At the HSE06@PBE level, tetragonal Hf2CaBaO6 [I-42m, No. 121] (P = 1.5 GPa) shows a calculated minimum direct band gap of 5.968 eV.
At the RPBE level, a 2D form of BiSbSe2Te shows a calculated minimum direct band gap of 1.264 eV.
At the HSE06@PBE level, triclinic Ge2HfSiN4O2 [P1, No. 1] (uniaxial [010] strain of +2%, laterally clamped) shows a calculated minimum direct band gap of 3.997 eV.
According to GW (G₀W₀@PBEsol), cubic ZnMg3O4 [Pm-3m, No. 221] has a calculated minimum direct band gap of 5.167 eV.
At the HSE03 level, a 2D form of Sc2Se2Te (-0.75% equibiaxial in-plane strain) shows a calculated minimum direct band gap of 1.749 eV.
At the HSE06@PBE level, hexagonal PF5 [P6_3/mmc, No. 194] (under +2.25% shear between [1-100] and [0001]) shows a calculated minimum direct band gap of 10.09 eV.
At the HSE06@PBE level, rhombohedral TaNaN2 [R-3m, No. 166] (under biaxial strain of +1.5% in the (0001) plane) shows a calculated minimum direct band gap of 3.114 eV.
At the revPBE level, cubic Ge3N4 [I-43d, No. 220] shows a calculated minimum direct band gap of 1.933 eV.
According to RPBE+D3(BJ), monoclinic Al4AsPSb2 [Pm, No. 6] (P = 4.5 GPa) has a calculated minimum direct band gap of 0.720 eV.
According to MS2, trigonal AlGaAs2 [P3m1, No. 156] has a calculated minimum direct band gap of 1.232 eV.
At the HSE06@PBE level, trigonal HgO [P3_221, No. 154] (uniaxially strained by +1.5% along [1-100]) shows a calculated minimum direct band gap of 2.388 eV.
According to r²SCAN, monoclinic Cd3S2Se [Cm, No. 8] has a calculated minimum direct band gap of 1.344 eV.
According to r²SCAN, monoclinic SnGeS2 [Cm, No. 8] (under biaxial strain of +0.75% in the (001) plane) (remark: doubtful: it relaxed to a cell whose proportions differ from the given one's by over 8%) has a calculated minimum direct band gap of 0.315 eV.
According to DFT-LDA, tetragonal Sr4As2O [I4/mmm, No. 139] has a calculated minimum direct band gap of 1.172 eV.
At the HSE06@PBE level, Li2NbBiO6 [R-3] (-3% biaxial strain in the (11-20) plane) shows a calculated minimum direct band gap of 3.477 eV.
According to TPSS, orthorhombic PbTiBa2O6 [Amm2, No. 38] (ε_biax = +3% in the (001) plane, all other strains zero) has a calculated minimum direct band gap of 0.923 eV.
According to HSEsol, tetragonal AgKO [I4/mmm, No. 139] has a calculated minimum direct band gap of 2.919 eV.
Measurements on unstrained SnPbO3 (Fd-3m) find a band gap of 2.8 eV (powder, UV-vis diffuse reflectance). According to DFT-LDA, SnPbO3 [Amm2] (on the lattice of SnGeO3) has a calculated minimum direct band gap of 3.031 eV.
Measurements on Cu2S (monoclinic low chalcocite, P21/c) find a smallest direct gap of 1.28 eV (nanostructure, film, UV-visible reflectance). At the WC level, cubic Cu2S [Pn-3m, No. 224] shows a calculated minimum direct band gap of 1.506 eV.
At the HSE06@PBE level, monoclinic Hf2PbBaO6 [Cm, No. 8] shows a calculated minimum direct band gap of 5.149 eV.
According to HSE06@PBE, ZnSiN2 [P3m1] (+1.5% biaxial strain in the (0001) plane) has a calculated minimum direct band gap of 2.089 eV.
According to GGA-PBEsol, trigonal BAl5N5P [P3m1, No. 156] (uniaxially strained by +1.6% along [0001]) has a calculated minimum direct band gap of 1.451 eV.
Experiment gives SnCs2Cl6 (Fm-3m) a band gap of 3.9 eV (vacancy-ordered double perovskite). At the PBE0@PBE level, vacancy-ordered double perovskite SnCs2Cl6 [Fm-3m, No. 225] shows a calculated minimum direct band gap of 4.793 eV.
At the HSE06@PBE level, rhombohedral AlInO3 [R3, No. 146] (under biaxial strain of -1.5% in the (0001) plane) shows a calculated minimum direct band gap of 4.449 eV.
At the PBEsol+SOC level, a sheet of InGaS2 (+1% biaxial strain in its plane) shows a calculated minimum direct band gap of 1.945 eV.
At the GW (G₀W₀@PBE) level, RbKCl2 [P4/mmm] (-2.4% uniaxial strain along [001]) shows a calculated minimum direct band gap of 7.495 eV.
At the GW (G₀W₀@PBE) level, cubic CaHF [F-43m, No. 216] (fixed CdHF cell) shows a calculated minimum direct band gap of 8.633 eV.
At the r²SCAN level, tetragonal ZrPbO3 [P4mm, No. 99] (under biaxial strain of +1.2% in the (100) plane) shows a calculated minimum direct band gap of 3.119 eV.
Experimentally, SnS (Pnma) has a smallest direct gap of 1.3 eV (alpha-SnS, orthorhombic Pnma, single crystal, 300 K, spectroscopic ellipsometry). At the DFT-LDA level, α-SnS shows a calculated minimum direct band gap of 1.002 eV.
Experiment gives Ga3InN4 (alloy, P63mc) a band gap of 2.55 eV (film, 105 nm, 295 K, optical transmission). According to HSE06@PBE, orthorhombic Ga3InN4 [Amm2, No. 38] (under biaxial strain of -1.5% in the (010) plane) has a calculated minimum direct band gap of 1.794 eV.
At the GGA-PBEsol level, Al4PAs2Sb [Pmm2] (+3% biaxial strain in the (001) plane, other dimensions held) shows a calculated minimum direct band gap of 0.789 eV.
At the GFN1-xTB (tight binding) level, orthorhombic Ti3ZrO8 [Cmmm, No. 65] (under +1.5% shear between [100] and [010]) shows a calculated minimum direct band gap of 1.599 eV.